When V2B3 (Cmcm) is measured, the volume is 8.41 Å³/atom (diffraction). V₂B₃ in #63 was studied in DFT (r2SCAN), where its average volume per atom equals 8.2 Å³ per atom.
Experimentally, ZrGeTe (P4/nmm) has a volume of 21.42 Å³/atom (diffraction). Within r2SCAN+rVV10, ZrGeTe in #139 is found to have an average volume per atom of 21.6 Å³ per atom.